Calculated properties

[DFT-r2SCAN] B-Ta2O5, (001) plane strained biaxially by -0.5%: lattice constant a = 12.76 Å, lattice constant b = 4.843 Å, lattice constant c = 5.555 Å, density = 8.807 g/cm³, mean distance to the nearest neighbour = 1.888 Å, shortest distance from O to its first shell of neighbours = 1.835 Å [experiment: Ta2O5 (C2/c): a = 12.785, b = 4.854, c = 5.528 Å (X-ray powder diffraction, on the paper's own axes); unstrained Ta2O5 (phase not stated): density 7.93 g/cm³ (298 K)]
[DFT-PBEsol] monoclinic WMgO4 (space group P21/c): elastic Debye temperature = 188.6 K
[DFT-r2SCAN] cubic Co4IrMn (space group F-43m): density of states within about 0.2 eV of the Fermi level = 0.683 states/eV per atom, largest spin moment on one atom = 3.771 μB
[DFT-HSE06] orthorhombic Al3CuLa2CaGe2 (space group Amm2): calculated band gap = 0.00 eV
[vdW-DF3-opt1] tetragonal NiRu2Sc3 (space group P4/mmm): calculated band gap = 0.00 eV
[optB88-vdW] Ba3GeN (space group Pm-3m): energy of formation = -0.55 eV per atom
[DFT (LDA)] cubic MgO (space group F-43m): volume = 11.6 Å³ per atom [experiment: MgO (Fm-3m): volume 9.33 Å³/atom (diffraction)]
[TASK] triclinic InNa3I2Cl4 (space group P-1), under biaxial strain of +3% in the (001) plane, other dimensions fixed: calculated smallest direct gap = 3.338 eV
[DFT (LDA)] tetragonal BiSnInAu2Sb (space group P-4m2): density of states within about 0.4 eV of the Fermi level = 0.447 states/eV per atom
[r2SCAN+D3(BJ)-ATM] Sr2ZnO2Br2 (space group C2/m): calculated smallest direct gap = 4.479 eV
[HSE06+BSE] monoclinic V2SrO6 (space group C2/m), (010) plane strained biaxially by +2.4%: binding energy of the lowest direct exciton = 1.599 eV, energy of the lowest bright exciton = 2.708 eV, refractive index at 589 nm with excitons = 2.268
[DFT-r2SCAN] orthorhombic ZnCdMg2Te4 (space group Pmm2), under +2.25% shear between [010] and [100]: mean distance to the nearest neighbour = 2.732 Å, shortest distance from Te to its first shell of neighbours = 2.662 Å, longest distance from Te to its first shell of neighbours = 2.844 Å
[DFT-PBEsol] AlGaV2O8 (space group Cm): volume = 11.0 Å³ per atom
[DFT-PBEsol] YHfZn4 (space group P4/mmm), on the lattice of YHfCu4: density of states within about 0.2 eV of the Fermi level = 0.759 states/eV per atom, Drude plasma energy (mean over directions) = 4.412 eV, Drude plasma energy (in the basal plane) = 3.949 eV, Drude plasma energy (along c) = 5.216 eV, resistivity times mean free path, ρλ (mean over directions) = 11.08 10⁻¹⁶ Ω m², resistivity times mean free path, ρλ (in the basal plane) = 13.09 10⁻¹⁶ Ω m²
[DFT-PBEsol] tetragonal Pd2LaGeSi (space group I4mm) (remark: without LO-TO splitting): top optical phonon = 326 cm⁻¹
[vdW-DF] tetragonal Al4Ru2Ti3Sc3 (space group I4/mmm), under +6.75% shear between [100] and [001]: density of states within about 0.4 eV of the Fermi level = 0.847 states/eV per atom, energy relative to the unstrained cell = 17.14 meV/atom, shear stress = 4.748 GPa
[DFT (LDA)] rhombohedral AuSr2As (space group R3m) (remark: doubtful: the gap is so narrow that the bands may be crossed or inverted): calculated band gap = 0.13 eV
[HSEsol] Sc2Te2O6ClF (space group Pm): calculated band gap = 4.55 eV
[TM] AgBTe2 (space group C2/m) (remark: doubtful: it includes the strain energy of another functional's geometry): energy of formation = 0.13 eV per atom
[DFT-r2SCAN] orthorhombic Al3PtRhRu (space group Amm2), under biaxial strain of +3% in the (001) plane, other dimensions fixed: lowest optical phonon at the zone centre (negative if imaginary) = 97.79 cm⁻¹
[r2SCAN+rVV10] trigonal SnHfSe2Te2 (space group P-3m1): energy of formation = -0.80 eV per atom
[Stillinger-Weber (force field)] rhombohedral Zn3Cd2SSe4 (space group R3m), (11-20) plane strained biaxially by -4.5%: volume = 22.7 Å³ per atom
[DFT-r2SCAN] rhombohedral perovskite NbKO3 (remark: without LO-TO splitting): top optical phonon = 591 cm⁻¹ [experiment: highest zone-centre phonon 600 cm⁻¹ (A1(TO) frequency)]
[DFT-PBEsol] trigonal HgPb3Se2Te2 (space group P3m1): volume = 38.8 Å³ per atom